DFT results

GGA-PBE predicts that YVCoAu intermetallic (space group No. 38) (pressurized to 2.5 GPa) has a density of states within about 0.2 eV of the Fermi energy of 0.705 states/eV per atom and an average vF of 2.294 10⁵ m/s.
DFT-LDA predicts that the mercury tin selenide HgSnSe3 (space group No. 156) (uniaxial [11-20] strain of +1.2%) has a density of states within about 0.2 eV of the Fermi energy of 0.561 states/eV per atom, a strain energy per atom of 0.661 meV atom⁻¹ and an axial stress under uniaxial loading (tensile positive) of 0.678 GPa.
GGA-PBE predicts that ordered Sc0.5Al0.5N (space group No. 123) (-2% (110) biaxial strain) has a cell volume per atom of 9.9 Å³ per atom.
HSE06@PBE predicts that ordered LiCd0.5Zn0.5F3 (space group No. 146) (uniaxial [11-20] strain of +0.8%) has a calculated E_gap of 6.27 eV.
SevenNet-l3i5 (machine-learned potential) gives SrHfCu10 intermetallic (space group No. 191) (+0.75% (10-10) biaxial strain) a cell volume per atom of 14.9 Å³ per atom.
GGA-PBE gives Ga7P6As (space group No. 44) (uniaxial [100] strain of +1%) a distance from gallium to the furthest atom in its first coordination sphere of 2.471 Å and an avg. transverse strain εT of -0.219 %.
HSE06@PBE gives the gallium aluminum oxide GaAlO3 (space group No. 160) (uniaxial [1-100] strain of -3%, laterally clamped) a calculated E_gap of 3.83 eV. As measured, GaAlO3 (alloy, R-3c) has a band gap of 6.45 eV (film, XPS energy-loss onset).
MACE-MPA-0+D3(BJ) (machine-learned potential) predicts that ordered In0.5Ga0.5Se (space group No. 187) has an arithmetic mean of the Voigt and Reuss shear moduli of 17.62 GPa, a polycrystalline Young's modulus (Hill) of 44.71 GPa, an elastic modulus C11 of 77.03 GPa, an elastic modulus C12 of 27.97 GPa, an elastic modulus C13 of 11.65 GPa and an elastic modulus C33 of 47.25 GPa.